1. Pt2GeSi (space group Pmn21): r2SCAN+rVV10 calculated band gap 0.00 eV
2. Li2LaCd (space group Fm-3m), on the lattice of Li2LaIn: RPBE+D3 calculated band gap 0.00 eV
3. Sn2CSi5 (space group Cmm2), -2% uniaxial strain along [100]: PBE0 calculated band gap 0.00 eV
4. alpha-BeCl2 (space group Ibam), +4.5% uniaxial strain along [001]: PBE0@PBE calculated band gap 8.57 eV
5. WMoO6 (space group Cmm2), -3% uniaxial strain along [001]: GGA-PBEsol calculated band gap 1.33 eV
6. BaCaHf2O6 (space group Fm-3m), on the lattice of BaCaTi2O6: GGA-PBEsol calculated band gap 3.74 eV
7. FePd6Au (space group P4/mmm): revTPSS calculated band gap 0.00 eV
8. MgS (space group F-43m), +1.5% uniaxial strain along [111], other dimensions held: GW (G0W0 from LDA) calculated band gap 4.94 eV
9. GeSi7 (space group R3m): GGA-PBEsol calculated band gap 0.42 eV
10. ScGa2In3N6 (space group C2/m), +3% uniaxial strain along [001]: mBJ calculated band gap 1.91 eV
11. Th2CeO6 (space group Immm), +1.6% uniaxial strain along [001]: r²SCAN calculated band gap 2.12 eV
12. rock-salt SnSe: LDA (remark: doubtful: so small a gap may close between the k-points) calculated band gap 0.02 eV; vs observed: SnSe (orthorhombic Pnma layered): band gap 0.94 eV (powder, 300 K, diffuse reflectance)
13. CdIn2S4 (space group Fd-3m): B3LYP calculated band gap 2.58 eV; vs observed: band gap 2.3 eV (thiospinel, powder, UV-vis/NIR diffuse reflectance)
14. Ba2TiPbO6 (space group P4/mmm): r²SCAN calculated band gap 1.11 eV
15. SnSi7Ge8 (space group Pm): GLLB-SC calculated band gap 0.54 eV
16. InGa2AlSb4 (space group Pmm2): HSE06@PBE calculated band gap 0.83 eV
17. barium monoferrite (BaFe2S4): LDA calculated band gap 0.30 eV
18. Cu2InGaO4 (space group P-3m1): HSEsol calculated band gap 1.61 eV
19. AlIn2Ga3N6 (space group Cm), +1.5% uniaxial strain along [100]: WC calculated band gap 0.90 eV
20. MgZnGe2O6 (space group R3), -2.4% uniaxial strain along [11-20]: HSE06@PBE calculated band gap 4.92 eV
21. CaAuAs (space group P63/mmc), +2% biaxial strain in the (10-10) plane: PW91 calculated band gap 0.00 eV
22. PtS2 (space group P-3m1), +2% biaxial strain in the (0001) plane, other dimensions held: GFN1-xTB (tight binding) calculated band gap 0.00 eV; vs observed: unstrained PtS2 (P-3m1): band gap 0.7 eV (powder, quoted from Hulliger)
23. GaAlN2 (space group P3m1), +2% uniaxial strain along [11-20], other dimensions held: HSE06 calculated band gap 4.03 eV
24. Pd2AuIn (space group Fm-3m): r²SCAN calculated band gap 0.00 eV